Simulation summary

rhombohedral CdMgBr4 (space group #166) by HSE06 → computed band gap 4.5 eV
rhombohedral Ga3O7As (space group #160) by HSE06 → computed band gap 4.7 eV
tetragonal InCa5Sb2 (space group #140) by r2SCAN+rVV10 → computed band gap 0.0 eV
Cd5Te4I2 (space group P-3m1) by HSE06 → computed band gap 0.0 eV
CsBaP (space group P4/nmm) by HSE06 → computed band gap 1.6 eV
monoclinic PbBO2F (space group #4) by G0W0 with spin-orbit coupling → computed band gap 5.6 eV
orthorhombic Li4GeO4 (space group #63) by G0W0 with spin-orbit coupling → computed band gap 7.7 eV
chalcopyrite InAlAs2 (space group I-42d) by HSE06 → computed band gap 1.6 eV
ZnGe2Se3 (space group P3m1) by HSE06 → computed band gap 1.2 eV
tetragonal MgLi4N2 (space group #141) by HSE06 → computed band gap 2.4 eV
rhombohedral SrBaNF (space group #160) by HSE06 → computed band gap 2.5 eV
tetragonal HgBr (space group #139) by optB86b-vdW → computed band gap 1.7 eV
monoclinic ZnBaRaN2 (space group #12) by HSE06 → computed band gap 1.9 eV
triclinic Ta4In9F24 (space group #2), no spin by r2SCAN+rVV10 → computed band gap 0.0 eV
trigonal Sn2BF4Cl3 (space group #157) by rev-vdW-DF2 → computed band gap 2.8 eV
PdBr2 (space group P21/c) by rev-vdW-DF2 → computed band gap 0.9 eV
CrAl4 (space group Im-3m), no spin by r²SCAN → computed band gap 0.1 eV
orthorhombic PdCs2Cl4F (space group #65) by HSE06 → computed band gap 1.5 eV
triclinic Sb2AsO8P (space group #2) by DD-r2SCANH with spin-orbit coupling → computed band gap 6.2 eV
orthorhombic TlOCl (space group #59) by HSE06 with spin-orbit coupling → computed band gap 1.7 eV
rock-salt ScO by r2SCAN+rVV10 → computed band gap 0.0 eV
monoclinic CsSb2 (space group #12) by r2SCAN+rVV10 → computed band gap 0.5 eV
rhombohedral Be2SiO4 (space group #148) by HSE06 → computed band gap 7.9 eV; vs experiment: band gap = 8.5 eV (single crystal, 300 K, estimate from VUV reflection and luminescence excitation spectra)
trigonal BeCoNaH6 (space group #156) by HSE06 → computed band gap 4.1 eV
α-V2Zn3O8 by HSE06 → computed band gap 4.3 eV; vs experiment: band gap = 2.96 eV (powder, UV-vis absorption edge with integrating sphere)
monoclinic In3AgK2Se6 (space group #15) by HSE06 → computed band gap 2.1 eV
orthorhombic TiLiRbO3 (space group #63) by HSE06 → computed band gap 5.1 eV
monoclinic Ga2O3 (space group #9) by r²SCAN → computed band gap 2.9 eV; vs experiment: Ga2O3 (β, C2/m): band gap = 4.8 eV (298 K)
Ac2MgTl (space group Fm-3m) by PBE → computed band gap 0.0 eV
trigonal Al2K2As2O7 (space group #164) by r2SCAN+rVV10 → computed band gap 4.7 eV
Zn2VN3 (space group Cmc21) by HSE06 → computed band gap 2.3 eV; vs experiment: Zn2VN3 (alloy, P63mc): band gap = 2.15 eV (film, optical transmittance edge)
Ba3Sn2O7 (space group I4/mmm) by HSE06 → computed band gap 3.6 eV